DFT results

We ran r2SCAN on Hf$_3$ZrMoWN$_6$ [R3, #146] (+2.4% biaxial strain in the (0001) plane) and found that its average volume per atom is 11.7 A^3/atom.
When KCuH$_3$ [I4/mcm, #140] (+2.4% uniaxial strain along [110]) is calculated with PBEsol, the average volume per atom is 11.1 A^3/atom.
When CuAl$_2$ (copper dialuminide) [I4/mmm, #139] is calculated with LDA, the average volume per atom is 13.9 A^3/atom. As measured, CuAl2 (I4/mcm) has a volume of 14.96 Å³/atom (diffraction).
We ran SevenNet-0 (machine-learned potential) on PbHfO$_3$ (lead hafnium oxide) [Pnma, #62] and found that its average volume per atom is 14.1 A^3/atom. When PbHfO3 (Pbam) is measured, the volume is 13.97 Å³/atom (diffraction).
When MoVS$_4$ [P-6m2, #187] (at 2 GPa) is calculated with LDA (remark: doubtful), the average volume per atom is 15.8 A^3/atom.
When ScTaB$_4$ [Pmmm, #47] is calculated with PBE, the average volume per atom is 9.4 A^3/atom.
We ran PBE on PdNiZn$_2$ [P4/mmm, #123] and found that its average volume per atom is 13.3 A^3/atom.
When In2AsAlN4 [I-4] is calculated with r2SCAN, the average volume per atom is 14.1 A^3/atom.